Computed values

## MnFeB₂ (Amm2), biaxially strained by +4.5% in the (001) plane
r²SCAN results
density of states within about 0.2 eV of the Fermi level: 0.319 states/eV per atom
mean Fermi velocity: 4.229 10⁵ m/s
spin polarisation near the Fermi level: -11.66 %
largest spin moment on one atom: 2.702 μB
energy relative to the unstrained cell: 52.04 meV/atom
mean in-plane stress, positive in tension: 20.79 GPa

## CaMnSn (P4/nmm)
M06-SX results
largest spin moment on one atom: 4.359 μB

## HfNb₃Mo₂N₆ (P3m1)
BEEF-vdW results
calculated band gap: 0.00 eV

## AuAlSSe (Pm), on the lattice of InAlSSe
vdW-DF-cx results
density of states within about 0.2 eV of the Fermi level: 0.513 states/eV per atom

## Ba₂Zn₄Bi₃P (C222), +3% biaxial strain in (001), no Poisson relaxation
r2SCAN+SOC results
remark: doubtful
density of states within about 0.2 eV of the Fermi level: 0.254 states/eV per atom
energy relative to the unstrained cell: 14.97 meV/atom

## ordered InP₀.₅As₀.₂₅Sb₀.₂₅ (I-4)
GFN1-xTB (tight binding) results
elastic constant C44: 17.44 GPa
Poisson's ratio (Hill average): 0.384
Vickers hardness (empirical estimate): 2.250 GPa
longitudinal speed of sound in a polycrystal: 3.892 km/s
transverse speed of sound in a polycrystal: 1.690 km/s
elastic Debye temperature: 185.9 K

## MgPb₂SnTe₄ (C2/m), under 3 GPa
HSE results
volume: 30.0 Å³/atom

## TiWGe₄ (F222)
HISS results
density of states within about 0.2 eV of the Fermi level: 0.160 states/eV per atom

## Rb5CuSb2 (R-3m)
PET-OMat-S+D3(BJ) (machine-learned potential) results
formation energy: -0.32 eV/atom

## KAgO (P4/nmm)
HSE results
calculated band gap: 1.15 eV

## CaCu₂As₂ (P-3m1)
HSE results
density of states within about 0.2 eV of the Fermi level: 0.438 states/eV per atom

## LaNiGe₂Sn (I4mm), constrained to the LaPtGe₂Sn lattice
r²SCAN results
calculated band gap: 0.00 eV

## FeCoB (Ima2)
HSE results
remark: doubtful
volume: 9.3 Å³/atom

## InPS₂Se₂ (P1)
DFT-LDA results
remark: doubtful: it includes the strain energy of another functional's geometry
formation energy: -0.32 eV/atom

## C40 TaGe₂
rev-vdW-DF2 results
volume: 16.6 Å³/atom
measured: volume = 15.79 Å³/atom (diffraction)

## ordered AlSiTe₀.₅S₀.₅ (P2/m)
r2SCAN+rVV10 results
hole mass (harmonic mean over directions): 0.428 m_e
highest zone-centre vibration of the computed cell: 499.8 cm⁻¹
energy of mixing from AlSiTe and AlSiS in the R-3m structure: 1.902 meV/atom